- GdHg15Be4AsSe19 (P1), (1-10) surface: r2SCAN+rVV10 γ_surf 0.34 J m-2
- Mg2RhTiTaO8 (C2): HSE06 magnetic moment 0.00 μ_B/atom
- PbSnSeS (Cm): vdW-DF3-opt2 barrier height for layer gliding 2.24 meV/Å²
- cesium copper tin sulfide (Cs2Cu2SnS4) (Ibam): r2SCAN+rVV10 magnetic moment 0.00 μ_B/atom
- YbTe (Fm-3m): r2SCAN+rVV10 volume per atom 30.2 Å³ per atom [experimental value: volume = 32.25 Å³/atom (diffraction)]
- magnesium cadmium beryllium sulfide (MgCdBe2S4) (Pc): r2SCAN bulk modulus B 76 GPa
- bismuth palladium oxide (Bi3Pd3O11) (Pn-3): r2SCAN (remark: the magnetic order is undecided) largest site-resolved magnetic moment 0.09 μ_B, magnetisation μ0M 0.03 T, absolute spin polarisation at the Fermi level 8 %, min(E_non-FM) − EFM 17 meV per magnetic atom
- Mg4B6O13 (I-43m): HSE06 (remark: or more) minimum vertical separation between the two lowest conduction bands near the CBM (HSE06) 3 eV
- zinc nitride (Zn3N2) (P-3m1): HSE06 calculated band gap 0.17 eV [experimental value: Zn3N2 (cubic anti-bixbyite, Ia-3): optical gap = 1.35 eV (film, optical transmittance and reflectance)]
- B20 CoGe: RPBE (remark: on (110)) DFT-RPBE potential of zero charge (pzc) -0.01 V, EDL capacitance calculated with the RPBE functional 13.7 μF/cm²
- niobium molybdenum nitride (NbMoN3) (Cmcm), (021) face: PBEsol γ_surf 1.43 J m-2
- TaAu2 intermetallic (P4/nmm): r2SCAN magnetic moment 0.00 μ_B/atom
- magnesium oxide (Mg26O25) (R-3): r2SCAN calculated band gap 3.25 eV
- lanthanum gadolinium oxide (La2Gd4O9) (C2/m): r2SCAN bulk modulus B 136 GPa
- sodium bismuth scandium telluride (Na2BiScTe4) (P2/m), H interstitial: r2SCAN+rVV10 binding energy Eb of one inserted H atom -1.55 eV, ΔV on adding one H atom 4.0 Å3, total magnetic moment of the cell with one extra H atom relative to the pristine cell 1 μ_B
- Cu2HgGeTeS3 (Cm): HSE06 calculated smallest valence-to-conduction band separation at the same k-point 0.85 eV, calculated band gap including spin-orbit coupling 0.79 eV
- BiSc2SbO8 (P2): an optimally tuned hybrid (PBE-based, with a spin-orbit correction) min. direct gap minus Eg (optimally tuned hybrid DFT) 0.00 eV
- Fe2Pt intermetallic (P4/mmm): r2SCAN density ρ 12.71 g/cm³, E_hull (compound itself excluded from the hull) 38 meV/atom, atomisation energy per atom 5.22 eV per atom, D(EF) 0.72 per eV per atom
- radium copper telluride (RaCu2Te2) (Pnma): r2SCAN+rVV10 magnetic moment 0.00 μ_B/atom
- Zr4O5N2 (Amm2), (100) face: r2SCAN γ_surf 1.20 J m-2
- Sr3Be2ZnSi3 (Cmcm), (312) surface: r2SCAN electron work function 3.28 eV
- ordered Na0.25Li0.75F (Pm-3m): r2SCAN density ρ 2.68 g/cm³, E_hull (compound itself excluded from the hull) 74 meV/atom, atomisation energy per atom 4.21 eV per atom
- ordered In0.5Al0.5Sb (Pna21): HSE06 calculated smallest valence-to-conduction band separation at the same k-point 1.23 eV, calculated band gap including spin-orbit coupling 0.98 eV
- ordered Hf0.5Zr0.5O2 (P-1): HSE06 calculated smallest valence-to-conduction band separation at the same k-point 5.44 eV
- vanadium antimonide (VSb2) (I4/mcm), spin-unpolarized: r2SCAN formation energy -0.06 eV per atom
- silver fluoride (Ag3F2) (Im-3m): r2SCAN+rVV10 modulus of rigidity 7 GPa, modulus of elasticity in tension 19 GPa
- CaTeO4 (P2/c), neutral O-site vacancy, in the oxygen-rich limit: r2SCAN E_form 1.86 eV
- Ag3NbSe4 (P-43m), elements: metals: r2SCAN minimum anti-site pair energy 2.85 eV
- lanthanum aluminum oxide (La3AlO6) (Cmc21): r2SCAN+U, at the ground state's structure estimated energy separation from the Ce³⁺ 5d state to the conduction band minimum 0.50 eV
- barium bismuth rhodium oxide (Ba2BiRhO5) (Cmcm): r2SCAN+rVV10 formation energy -1.97 eV per atom
- Hg2OCl2 (P-1): r2SCAN+D4 density ρ 6.95 g/cm³
- VWNiPt3 intermetallic (Pmmn): r2SCAN density ρ 17.16 g/cm³, E_hull (compound itself excluded from the hull) 22 meV/atom, atomisation energy per atom 6.12 eV per atom, D(EF) 0.52 per eV per atom